DFT results

With DFT (r2SCAN), we obtain for In$_2$AgAu$_2$Ni (#160) a volume of 20 A^3/atom.
With DFT-PBEsol, we obtain for Sn$_2$Ag$_5$Cu (#6) (-0.5% axial strain in the [001] direction) a volume of 17 A^3/atom.
With r2SCAN+rVV10, we obtain for Al$_2$Cu$_2$AgNi$_3$ (#47) a volume of 12 A^3/atom.
Calculations on Cu$_2$LuLaO$_4$ (#164) with SCAN yield a volume of 16 A^3/atom.
With SCAN, we obtain for SnSc$_3$ (#221) a volume of 23 A^3/atom.
With DFT-PBEsol, we obtain for In$_2$NaAgTe$_4$ (#38) a volume of 35 A^3/atom.
Calculations on RuMoNb$_6$ (#47) with DFT (r2SCAN) yield a volume of 17 A^3/atom.
Calculations on TlRbF$_2$ (#38) with DFT-PBEsol yield a volume of 23 A^3/atom.
With rev-vdW-DF2, we obtain for NiPt$_2$Zr (#139) a volume of 15 A^3/atom.
With PET-OMat-S (machine-learned potential), we obtain for Sc$_2$PSe (#59) (+0.75% equibiaxial strain in (001)) a volume of 20 A^3/atom.
Calculations on NiCO$_5$ (#1) (parallel spin alignment) with r2SCAN+rVV10 yield a volume of 11 A^3/atom.
With DFT (r2SCAN), we obtain for ordered Cd$_{0.8}$Zn$_{0.2}$Se (#82) (-3.6% equibiaxial strain in (001)) a volume of 27 A^3/atom.
Calculations on TlSbTe$_2$ (#166) (external pressure of 4.5 GPa) with mBEEF yield a volume of 30 A^3/atom. As measured, TlSbTe2 (R-3m) at ambient pressure has a volume of 32.93 Å³/atom (diffraction).
Calculations on HgO (R3m) with PET-OMat-S (machine-learned potential) yield a volume of 19 A^3/atom. As measured, HgO (Imm2) has a volume of 16.13 Å³/atom (diffraction).
With DFT (r2SCAN), we obtain for Y4SiGeTe2 (Imma) (Imma order with 46% unlike pairs) a volume of 28 A^3/atom.
With BEEF-vdW, we obtain for In2Zr2Se3S3 (Pm) a volume of 27 A^3/atom.